First-principles data

* orthorhombic ordered Co$_{2}$Hf$_{0.5}$Zr$_{0.5}$Si$_{2}$ (space group Cmmm): DFT-PBE cell length a 5.290 Å, lattice parameter b 9.663 Å, lattice parameter c 5.290 Å, ρ$_{calc}$ 7.587 g/cm^3, mean distance to the closest neighbouring atom 2.376 Å, shortest Zr–X distance (X in the first shell) 2.892 Å
* cubic rubidium aluminate (RbAlO$_{2}$) (space group Fd$\bar{3}$m): DFT-PBEsol cell length a 8.049 Å, ρ$_{calc}$ 3.679 g/cm^3, mean distance to the closest neighbouring atom 2.141 Å; vs experimental value: a = 7.91 Å (diffraction)